First-principles data

As2O2S (Pmn2_1, No. 31) by r2SCAN+rVV10 → calculated energy band gap 2.9 eV
Ca2SnSe4 (Cmmm) by r2SCAN+rVV10 → formation energy -1.5 eV atom⁻¹
Ag3I2Cl (Imm2, No. 44) by r2SCAN+rVV10 → mean atomic volume 31 Å3/atom
KCO3 (C2/c, No. 15) by DFT-PBEsol → mean atomic volume 16 Å3/atom [measured: KCO3 (P21/c): volume = 15.33 Å³/atom (diffraction)]